PBEsol gives tetragonal Hf5TiCr2N8 in I4/mmm, no. 139 (remark: doubtful: a reported test of magnetic order or of stability may not show what is said of it) a total magnetic moment per atom of 0.32 μ_B/atom. PBEsol predicts that an orthorhombic FeNiB(010) slab in Ima2, no. 46 (7.5 Å film) has a total magnetic moment per atom of 0.81 μ_B/atom. PBE gives a (100) film of NaFeAs (about 8 Å thick (on the ordered crystal's own axes), with Ga for the outermost As) a total magnetic moment per atom of 0.71 μ_B/atom. PBEsol gives the (11-20) surface of CoAg in R-3m (5.3 Å film) a total magnetic moment per atom of 0.90 μ_B/atom. r2SCAN gives a hexagonal MgGdGa(10-10) slab in P-62m, no. 189 (18.8 Å film) a total magnetic moment per atom of 2.47 μ_B/atom. LDA gives a Heusler TiCo2Sn(110) slab in Fm-3m, no. 225 (8.5 Å film) a total magnetic moment per atom of 0.05 μ_B/atom. HSE06 gives monoclinic Fe2AlGaF10 in C2/m, no. 12 a total magnetic moment per atom of 0.57 μ_B/atom. PBE predicts that an orthorhombic SRO(001) slab (5.6 Å film) has a total magnetic moment per atom of 0.39 μ_B/atom. PBE gives a (100) slab of Pd2Ni3 (about 7 Å thick ({211} on the underlying cubic axes)) a total magnetic moment per atom of 0.58 μ_B/atom. LDA predicts that FeNi in Pm-3m has a total magnetic moment per atom of 1.64 μ_B/atom. In the lab, FeNi (alloy, Fm-3m) shows a saturation moment per atom of 1.64 μB (magnetic induction). rev-vdW-DF2 gives a 2D slab of orthorhombic MnTiS2Br2 in Pmm2, no. 25 (2 layers) (remark: doubtful) a total magnetic moment per atom of 0.61 μ_B/atom. AM05 gives a monoclinic CoCu(100) slab in C2/m, no. 12 (16.2 Å film) a total magnetic moment per atom of 0.77 μ_B/atom. PBE+D4 gives a (101) slab of cupric oxide (CuO) (about 8 Å thick, with Se for the outermost O) a total magnetic moment per atom of 0.05 μ_B/atom. PBEsol gives the (110) surface of FeCoB in Fmmm (7.1 Å film) a total magnetic moment per atom of 1.01 μ_B/atom. PBE gives a cubic MnZn(110) slab in Pm-3m, no. 221 (6.2 Å film) a total magnetic moment per atom of 1.65 μ_B/atom. PBE+D3(BJ) predicts that a 2D slab of monoclinic VSnSe4 in C2/m, no. 12 (2 layers) has a total magnetic moment per atom of 0.13 μ_B/atom. LDA predicts that the (001) surface of FeGa3 in P42/mnm (16.2 Å film) has a total magnetic moment per atom of 0.12 μ_B/atom. PBEsol gives the (100) surface of rutile VO2 in P42/mnm (6.8 Å film) a total magnetic moment per atom of 0.33 μ_B/atom. PBE gives a B2 CoFe(110) slab in Pm-3m, no. 221 (8.0 Å film) a total magnetic moment per atom of 2.26 μ_B/atom. RPBE gives an orthorhombic FeCoPt(100) slab in Imm2, no. 44 (3.9 Å film) a total magnetic moment per atom of 1.78 μ_B/atom. PBEsol gives monoclinic ZnVF5 in C2/c, no. 15 a total magnetic moment per atom of 0.29 μ_B/atom. LDA gives a sheet of CrSBr in Pmmn (2 layers) a total magnetic moment per atom of 1.00 μ_B/atom. PBE gives a hexagonal close-packed nickel(10-10) slab (12.9 Å film) a total magnetic moment per atom of 0.64 μ_B/atom. PBEsol predicts that the (001) surface plane of cubic cobalt (Co) in Fd-3m, no. 227 (6.0 Å film) has a total magnetic moment per atom of 1.80 μ_B/atom. r2SCAN gives orthorhombic SrCaVTaO6 in Pmmm, no. 47 a total magnetic moment per atom of 0.20 μ_B/atom. r2SCAN gives an orthorhombic Fe6Co5Ni(010) slab in Cmmm, no. 65 (5.9 Å film) a total magnetic moment per atom of 2.31 μ_B/atom. rev-vdW-DF2 predicts that 2H-VS2 in P63/mmc has a total magnetic moment per atom of 0.24 μ_B/atom. PBEsol predicts that the (100) surface of Mn2Al5 in P4/mbm (4.4 Å film) has a total magnetic moment per atom of 0.76 μ_B/atom. r2SCAN+rVV10 gives the (110) surface plane of tetragonal chromium tantalate (CrTaO4) in I4_1md, no. 109 (4.6 Å film) a total magnetic moment per atom of 0.50 μ_B/atom. r2SCAN predicts that the (010) surface of Mn3As2 in C2/m (3.5 Å film) has a total magnetic moment per atom of 1.97 μ_B/atom. PBE gives a (111) film of Cu (about 10 Å thick, with Ni for the outermost Cu) a total magnetic moment per atom of 0.16 μ_B/atom. r2SCAN gives monoclinic Co8IrAg2Cu in Pm, no. 6 a total magnetic moment per atom of 1.27 μ_B/atom.